Simulation summary

Calculations on In₃GaAs₃Bi (P4/mmm) with r2SCAN yield a ΔEf of 0.01 eV atom⁻¹.
With optB88-vdW, we obtain for TaS2 (Fmm2) (started as Cmm2) a ΔEf of -1.33 eV atom⁻¹. In the lab, TaS2 (phase not stated) shows a formation enthalpy of -354 kJ/mol, or -1.223 eV/atom (298.15 K).
With r2SCAN, we obtain for TiSnN₂H₂ (P4mm) a ΔEf of 0.06 eV atom⁻¹.
With PBEsol, we obtain for Nb₃Ir₃Ge₂Si (P6̄2m) a ΔEf of -0.61 eV atom⁻¹.
With PBEsol, we obtain for K4BeAsP (R3m) a ΔEf of -0.38 eV atom⁻¹.
With SOGGA, we obtain for Al8As7Sb (I-42m) a ΔEf of -0.30 eV atom⁻¹.
With r2SCAN, we obtain for Cs₄RbKAs₂ (P6̄2m) a ΔEf of -0.44 eV atom⁻¹.
With r2SCAN, we obtain for HfCoC₂ (P4/nmm) a ΔEf of -0.39 eV atom⁻¹.
Calculations on CsMg₃CdSb₃ (Pmm2) with PBEsol yield a ΔEf of -0.42 eV atom⁻¹.
With r2SCAN, we obtain for Ba₂TlNbO₆ (Fm3̄m) a ΔEf of -2.65 eV atom⁻¹.
Calculations on Zn₄P₂BrCl (I4̄) with PBEsol yield a ΔEf of -0.48 eV atom⁻¹.
With rev-vdW-DF2, we obtain for NbSeS (P3m1) a ΔEf of -1.02 eV atom⁻¹.
Calculations on Sr₅Ag (P4/mmm) with LDA yield a ΔEf of -0.10 eV atom⁻¹.
Calculations on Co₃As (Pm3̄n) with SevenNet-0 (machine-learned potential) yield a ΔEf of 0.05 eV atom⁻¹.
Calculations on Sr₂Pt₃CuSn₄ (P4̄m2) with LDA (remark: doubtful: it includes the strain energy of another functional's geometry) yield a ΔEf of -0.70 eV atom⁻¹.
With PBEsol, we obtain for D1a TiCu₄ a ΔEf of -0.09 eV atom⁻¹. Experiment gives TiCu4 (Pnma) a formation enthalpy of -27.65 kJ/mol (calorimetry).
Calculations on CBr₂O₄ (Pna2₁) with HSE06 (remark: doubtful: it includes the strain energy of another functional's geometry) yield a ΔEf of -0.24 eV atom⁻¹.
Calculations on VMo5Sn2 (P-4m2) with r2SCAN yield a ΔEf of 0.00 eV atom⁻¹.
Calculations on Ag₂MnSeO₆ (R3) with PBEsol yield a ΔEf of -0.84 eV atom⁻¹.
Calculations on Ge₃Sn₆C (R3m) with mBEEF (remark: doubtful: it includes the strain energy of another functional's geometry) yield a ΔEf of 0.37 eV atom⁻¹.
Calculations on Ga5P4Sb (R3m) with r2SCAN yield a ΔEf of -0.40 eV atom⁻¹.
Calculations on VCrAs₂ (Pmc2₁) with optB86b-vdW (remark: doubtful: it includes the strain energy of another functional's geometry) yield a ΔEf of -0.32 eV atom⁻¹.
With SOGGA11, we obtain for Al₈P₅As₃ (Amm2) (Amm2 order with 38% unlike pairs) a ΔEf of -0.71 eV atom⁻¹.
With r2SCAN, we obtain for Cr3Zn (Cmmm) a ΔEf of 0.31 eV atom⁻¹.
With HSE06, we obtain for TaNb3Ru2Si4 (Cm) a ΔEf of -0.75 eV atom⁻¹.
With HSE06, we obtain for TiNi4S4 (I-42m) a ΔEf of -0.55 eV atom⁻¹.
Calculations on NiAg₂Mn₂O₆ (R3) with r2SCAN yield a ΔEf of -1.38 eV atom⁻¹.
With WC, we obtain for Tl3AsO4 (P-43n) (remark: doubtful: it includes the strain energy of another functional's geometry) a ΔEf of -0.89 eV atom⁻¹.
With OFR2, we obtain for Co₂Cu₄AgPt (Pmm2) (remark: doubtful: it includes the strain energy of another functional's geometry) a ΔEf of 0.12 eV atom⁻¹.
With SevenNet-l3i5 (machine-learned potential), we obtain for Nb₆NiCu (Pm3̄) a ΔEf of 0.00 eV atom⁻¹.
With SevenNet-l3i5 (machine-learned potential), we obtain for scandium orthoarsenate (ScAsO₄) (P2₁/c) a ΔEf of -2.14 eV atom⁻¹.
Calculations on BaCoC2O6 (R-3m) (spins ferromagnetic) with AM05 (remark: doubtful: it includes the strain energy of another functional's geometry) yield a ΔEf of -1.67 eV atom⁻¹.